DFT results

| crystal | space group | system | experiment | functional | result |
|---|---|---|---|---|---|
| rutile (titanium dioxide) | - | - | band gap = 3.0 eV (rutile, direct) | GGA-PBEsol | computed widest gap near the Fermi level 1.869 eV; computed gap between filled and empty levels 1.869 eV |
| MoTi2Mg | - | film, in (110) orientation,, with a thickness of about 9 Å, orientation given in the ordered crystal's own axes | - | LDA | density of states within about 0.2 eV of the Fermi level 1.231 states/eV per atom |
| SrRuZnP | P4/nmm | - | - | HSEsol | density of states within about 0.4 eV of the Fermi level 0.331 states/eV per atom |
| In3Ir2(0001) | P-3m1, trigonal | film thickness 16.5 Å | - | v2-sregTM | density of states within about 0.2 eV of the Fermi level 0.531 states/eV per atom |
| ZrP2O6F2 | P-3m1, trigonal | 2D sheet, layer number N = 1 | - | HSE06+D3 | cleavage energy 0.20 J/m² |
| InLu3S2O4 | P1, triclinic | - | - | MACE-MPA-0 (machine-learned potential) | highest zone-centre vibration of the computed cell 571.1 cm⁻¹ |
| Ga3Al2P3Sb2 | R3m | Se substituting for Sb (next to 4 Ga), 1 in 8 | - | r²SCAN | substitution energy -0.23 eV |
| NbTa2ZrN4(11-20) | P-6m2, hexagonal | film thickness 4.5 Å | - | HISS | density of states within about 0.2 eV of the Fermi level 0.451 states/eV per atom |
| LaMgNO(100) | Pca2_1, orthorhombic | film thickness 8.5 Å | - | r²SCAN | surface energy 0.85 J/m² |
| chalcopyrite silver aluminum selenide | - | - | band gap = 2.55 eV | DD-r2SCANH | computed widest gap near the Fermi level 2.821 eV; computed gap between filled and empty levels 2.821 eV |
| AlZnLa(100) | Imm2, orthorhombic | film thickness 6.9 Å | - | GGA-PBEsol | work function 3.41 eV |
| Zn2Mg3CdTe6 | Cm, monoclinic | - | - | r²SCAN | hole mass (harmonic mean over directions) 0.433 m_e; energy of mixing from CdZn5Te6 and CdMg5Te6 in the Cm structure 10.35 meV/atom |
| Bi2SrO6 | P-31m, trigonal | Ru substituting for Bi, site fraction 1/6 | - | r²SCAN | lattice constant a 5.514 Å; lattice constant c 5.349 Å; mean distance from the doped site to its 6 nearest neighbours 1.950 Å; change in volume per atom -2.337 % |
| Co3Cu2Al8 | Cmmm | Ir substituting for Co (8-fold site), 1 in 6 | - | HISS | density of states within about 0.4 eV of the Fermi level 0.220 states/eV per atom |
| Pt2Co5Rh | I4/mmm, tetragonal | neutral Rh-on-Co antisite (next to 8 Co and 4 Pt), cell size N_atoms = 32 | - | GGA-PBEsol | density of states within about 0.4 eV of the Fermi level 1.285 states/eV per atom; spin polarisation near the Fermi level -34.25 %; net spin moment of the cell 38.42 μB; largest spin moment on one atom 1.868 μB |
| laurionite-type SrHOI(010) | - | film thickness 4.2 Å | - | HSE | ionization energy 6.72 eV |